First-principles data

| Crystal | Space group | System | Functional | Result | observed |
|---|---|---|---|---|---|
| Li2O | Pnma | -3% biaxial strain in the (100) plane | r2SCAN | CBM effective mass 0.86 m0 | - |
| TiNi6Si | P4/mmm | - | r2SCAN+rVV10 | volume 10.8 Å^3/atom | - |
| C2H7NS | Cc | P = 4.5 GPa | HSE06+D3 | calculated energy gap 5.22 eV | - |
| LaYO3 | R-3 | - | HSE06 | lattice constant a 5.966 Å; c 15.54 Å; mass density 5.737 g/cm³; nearest-neighbor distance averaged over all atoms 2.276 Å; shortest Y–X distance (X in the first shell) 2.255 Å; maximum distance from Y to its first-shell neighbors 2.332 Å | - |
| PbAs | C2/m | -3% [001] uniaxial strain | optB88-vdW | density of electronic states g(E) within roughly 0.4 eV on either side of the Fermi level 0.206 states/eV per atom | - |
| SnAl2GeP4 | Fmm2 | - | r2SCAN | mass density 3.603 g/cm³; nearest-neighbor distance averaged over all atoms 2.377 Å; lattice constant a 7.713 Å; b lattice parameter 9.126 Å; c 9.669 Å; average Al-site bond length (4 nearest neighbors) 2.430 Å | - |
| Ba2OTe | P4/nmm | - | HSE06 | calculated minimum direct band gap 2.658 eV | optical gap = 2.93 eV (for light polarised perpendicular to c, at an unstated temperature, by optical absorption, on a thin flake of a single crystal) |
| Zr6CrSb2 | P-62m | - | r2SCAN+rVV10 | formation energy -0.48 eV per atom | - |